Simulation summary

ReO3-type AlF3, under uniaxial strain of -1.5% in the [001] direction
functional: DFT (PBEsol)
theoretical smallest direct gap: 8.487 eV
experimental value: unstrained AlF3 (R-3c): band gap = 11.0 eV (approximate value)

orthorhombic NiSi (space group #62), under uniaxial strain of +2.4% in the [001] direction
functional: DFT (PBE)
volume: 12 Å³/atom
experimental value: unstrained NiSi (Pnma): volume = 12.15 Å³/atom (diffraction)

Sr2SnTiO6 (space group #123)
functional: DFT (PBE)
formation energy: -2.7 eV/atom

Lu3In2As5 (space group #12)
functional: SevenNet-l3i5 (machine-learned potential)
shear modulus (Hill average): 29.18 GPa
Young's modulus (Hill average): 76.88 GPa
Poisson's ratio (Hill average): 0.317
longitudinal speed of sound in a polycrystal: 3.702 km/s
transverse speed of sound in a polycrystal: 1.915 km/s
elastic Debye temperature: 222.6 K